Computed values

When unstrained ZnS (F-43m) is measured, the refractive index is 2.37 (at 589 nm). When unstrained ZnS (cubic, F-43m) is measured, the electronic permittivity is 5.13. PBEsol gives zinc-blende ZnS (F4̄3m, No. 216) ([111] axis strained by +2%, remaining dimensions unchanged) a lowest optical phonon at the zone centre (negative if imaginary) of 266.4 cm⁻¹, a mean electronic relative permittivity of 6.081 and a long-wavelength refractive index (mean over directions) of 2.466. HSE06 predicts that Sr3MgFe2O6 (P4/mmm) has a largest spin moment on one atom of 3.419 μB. rev-vdW-DF2 predicts that monoclinic Pb₄SSeTe₂ (Pm, No. 6) has a mean electron mass of 0.15 electron masses. PBE predicts that beta-Zn₂V₂O₇ has a shortest distance from O to its first shell of neighbours of 1.700 Å and a longest distance from O to its first shell of neighbours of 1.766 Å. Experiment gives HfO2 (monoclinic, P21/c) a smallest direct gap of 5.61 eV (powder, 300 K, diffuse reflectance). HSE06@PBE gives hexagonal HfO₂ (P6₄22, No. 181) a calculated smallest direct gap of 6.084 eV. r²SCAN gives zinc-blende SiSn a shear modulus (Hill average) of 41.97 GPa, a Young's modulus (Hill average) of 103.1 GPa, an energy relative to the R-3m structure of -104.9 meV/atom, a Poisson's ratio (Hill average) of 0.229 and a Vickers hardness (empirical estimate) of 6.338 GPa. PBEsol predicts that monoclinic Pb₃Ti₂SnO₉ (Pm, No. 6) has a shortest distance from Ti to its first shell of neighbours of 1.781 Å and a longest distance from Ti to its first shell of neighbours of 2.242 Å. PBE predicts that TiSi (Cmmm) (+1.5% biaxial strain in the (001) plane) has a density of states within about 0.2 eV of the Fermi level of 0.621 states/eV per atom and a mean in-plane stress, positive in tension of 2.706 GPa. PBEsol predicts that trigonal HfSi₃C₄ (P3m1, No. 156) has a density of 5.527 g/cm³, a mean distance to the nearest neighbour of 1.936 Å, a lattice constant a of 3.180 Å, a lattice constant c of 21.32 Å and a mean distance from the Hf site to its 4 nearest neighbours of 2.102 Å. PBE gives hexagonal TcN (P6₃/mmc, No. 194) (under biaxial strain of +2.4% in the (0001) plane, other dimensions fixed) (remark: doubtful) an energy relative to the unstrained cell of 21.43 meV/atom. r²SCAN+rVV10 gives BaCuO2 (Pmma) (remark: doubtful: it includes the strain energy of another functional's geometry) an energy relative to the Cmcm structure of 74.05 meV/atom. r²SCAN predicts that rhombohedral HfAlC₂ (R3̄m, No. 166) has a density of states within about 0.2 eV of the Fermi level of 0.512 states/eV per atom and a mean Fermi velocity of 4.697 10⁵ m/s. Measurements on AgInO2 (3-layer polytype, R-3m) find a smallest direct gap of 3.0 eV (powder, diffuse reflectance). HSEsol gives 2H-AgInO₂ (P6₃/mmc, No. 194) a calculated smallest direct gap of 2.506 eV. When Cs2CuCl4 (I4/mmm) is measured, the saturation moment per atom is 0.1457 μB (along c, 2 K, magnetometry). LDA predicts that tetragonal Cs₂CuCl₄ (I4/mmm, No. 139) has a net moment of 0.00 μB per atom. r²SCAN predicts that tetragonal Mg₄CBr₄ (I4/mmm, No. 139) has a lattice constant a of 4.760 Å, a lattice constant c of 15.79 Å, a density of 3.980 g/cm³, a mean distance to the nearest neighbour of 2.575 Å, a shortest distance from Br to its first shell of neighbours of 2.874 Å and a longest distance from Br to its first shell of neighbours of 2.902 Å. LDA predicts that GaBi (Pm-3m) has an energy of formation of 0.13 eV per atom. PBE+U gives BaYCr2O6 (P-1) a lattice constant a of 5.544 Å, a lattice constant b of 5.570 Å and a lattice constant c of 7.796 Å. PBE+D3 predicts that cubic AsTe (Fm3̄m, No. 225) (uniaxially strained by +0.8% along [111]) (remark: doubtful) has a density of states within about 0.2 eV of the Fermi level of 0.558 states/eV per atom and a mean Fermi velocity of 14.53 10⁵ m/s. AM05 gives MgAu2P (Pnma) (on the lattice of MgNi2P) a density of states within about 0.4 eV of the Fermi level of 0.267 states/eV per atom. In the lab, unstrained Cu2ZnSnS4 (I-4) shows a volume of 20.02 Å³/atom (293 K, diffraction). PBE gives tetragonal Cu₂ZnSnS₄ (I4̄, No. 82) (uniaxially strained by -2.25% along [001]) a volume of 20.6 Å³ per atom. SevenNet-l3i5 (machine-learned potential) gives rhombohedral ScIn₂GaO₆ (R3, No. 146) a bulk modulus of 165 GPa. PBE predicts that tetragonal MnFePtPd (P4mm, No. 99) (remark: not the ground state) has an energy of formation of -0.12 eV per atom. As measured, SrFeO3 (Pm-3m) has a saturation moment per atom of 0.7 μB (in a saturating field, 4 K, pulsed-field magnetization along [111]). PBE+U gives cubic perovskite SrFeO₃ (Pm3̄m, No. 221) a net moment of 0.81 μB per atom. r²SCAN predicts that tetragonal NaLaHfSnO₆ (I4̄, No. 82) (uniaxially strained by -1.6% along [110]) has a lattice constant a of 5.607 Å, a lattice constant c of 8.216 Å, a density of 7.139 g/cm³, a mean distance to the nearest neighbour of 2.141 Å, a shortest distance from La to its first shell of neighbours of 2.461 Å and a longest distance from La to its first shell of neighbours of 2.462 Å.